Calculated properties

r²SCAN run on CaIr₅ (space group P6/mmm, hexagonal) finished: volume = 17 Å³/atom
r2SCAN+rVV10 run on MgHf₃S₆ (space group I4₁/amd, tetragonal) finished: volume = 21 Å³/atom
r²SCAN run on KNaLiAs (space group P6₃mc, hexagonal) finished: volume = 28 Å³/atom
r2SCAN+U run on CuRhO₂ (space group R3̄m, rhombohedral) finished: volume = 10 Å³/atom; vs observed: volume = 11.71 Å³/atom (diffraction)
r²SCAN run on defect pyrochlore Pb₄Ru₄O₁₃ finished: volume = 13 Å³/atom
r2SCAN+rVV10 run on InGaS₂ (space group R3m, rhombohedral) finished: volume = 24 Å³/atom
r2SCAN+rVV10 run on Cs₂Hg₂ZnTe₄ (space group Ibam, orthorhombic) finished: volume = 37 Å³/atom
r2SCAN+U run on Cs4FeRuO6 (space group P2/c) finished: volume = 20 Å³/atom